Simulation summary

1. Hf4CO (space group P2/m): MS0 volume 15.5 Å³ per atom
2. GeSiC (space group P3m1), at 6 GPa: GGA-PBEsol volume 13.2 Å³ per atom
3. Ba2Tl2O5 (space group Ima2), +2.4% biaxial strain in the (001) plane: r2SCAN+SOC volume 18.6 Å³ per atom; vs experiment: unstrained Ba2Tl2O5 (Pnma): volume = 18.17 Å³/atom (diffraction)
4. Ti4Zn (space group I4/mmm): GGA-PBEsol volume 16.0 Å³ per atom
5. zirconium monotelluride (space group P4/nmm), +2.4% biaxial strain in the (001) plane: optB88-vdW volume 27.1 Å³ per atom; vs experiment: unstrained ZrTe (P-6m2): volume = 23.63 Å³/atom (diffraction)
6. Li4CaBi2 (space group R-3m): GGA-PBEsol volume 22.5 Å³ per atom
7. 2H-tungsten ditelluride, -1% uniaxial strain along [0001]: rev-vdW-DF2 volume 25.3 Å³ per atom
8. ScSeF (space group C2/m), +0.75% biaxial strain in the (001) plane: r2SCAN+D3(BJ) volume 17.9 Å³ per atom
9. wurtzite AlN (space group P63mc), -2.4% biaxial strain in the (11-20) plane: MEAM (force field) volume 10.3 Å³ per atom; vs experiment: unstrained AlN (P63mc): volume = 10.43 Å³/atom (diffraction)
10. Hg4SSe2Te (space group R3m): r²SCAN volume 30.1 Å³ per atom
11. CoNiCu2 (space group I-4m2): r²SCAN volume 11.2 Å³ per atom
12. PtRu3 (space group Pm-3m): mBEEF volume 13.5 Å³ per atom
13. MgZnSi2As4 (space group Pc): PET-MAD-S 1.6 (machine-learned potential) volume 22.6 Å³ per atom
14. TaPt2 (space group I4/mmm): DFT-LDA volume 15.6 Å³ per atom; vs experiment: TaPt2 (Cmcm): volume = 15.90 Å³/atom (diffraction)
15. KNa2LaI6 (space group R3), +1% biaxial strain in the (0001) plane: GGA-PBEsol volume 42.4 Å³ per atom
16. BeCd2Te3 (space group P3m1): PET-MAD-S 1.6 (machine-learned potential) volume 30.8 Å³ per atom
17. CGa4Cl6O (space group R3m): r2SCAN+D3(BJ)-ATM volume 25.4 Å³ per atom
18. HfSnSe4 (space group P-3m1), 1 + 1 superlattice: PET-MAD-S 1.6+D3(BJ) (machine-learned potential) volume 25.8 Å³ per atom
19. NaCl-type thallium bromide: PET-MAD-S 1.6 (machine-learned potential) volume 37.2 Å³ per atom; vs experiment: TlBr (Pm-3m): volume = 31.52 Å³/atom (diffraction)
20. CrP2 (space group P63/mmc): r²SCAN volume 14.4 Å³ per atom
21. AgBiF4 (space group I41/amd), +2.4% biaxial strain in the (001) plane: r²SCAN volume 15.5 Å³ per atom
22. Al3InNP3 (space group Cm): PET-OMat-S (machine-learned potential) volume 19.2 Å³ per atom
23. BeMg4S3Te2 (space group R3m): SevenNet-l3i5 (machine-learned potential) volume 25.4 Å³ per atom
24. LiRh2Ge (space group Fm-3m): r2SCAN-L volume 12.8 Å³ per atom
25. CsLaTe2 (space group R-3m): PET-MAD-S 1.6 (machine-learned potential) volume 43.4 Å³ per atom
26. Sc2FeRu (space group P4/mmm): MS0 volume 16.3 Å³ per atom
27. HfZr3C (space group Pm-3m): GGA-PBEsol volume 19.0 Å³ per atom
28. CsRbLiInH6 (space group P3m1), +0.8% biaxial strain in the (0001) plane: GGA-PBEsol volume 16.6 Å³ per atom
29. GaAl2P2Sb (space group I-4m2), -1.2% uniaxial strain along [001]: vdW-DF-cx volume 23.6 Å³ per atom
30. paramontroseite vanadium dioxide, +1% biaxial strain in the (001) plane: GGA-PBEsol volume 10.5 Å³ per atom; vs experiment: unstrained VO2 (Pnma): volume = 11.21 Å³/atom (diffraction)
31. BeCl2 (space group I-42d): WC volume 21.0 Å³ per atom; vs experiment: BeCl2 (Ibam): volume = 22.58 Å³/atom (diffraction)
32. SnSiGe2 (space group Pmm2): GGA-PBEsol volume 24.8 Å³ per atom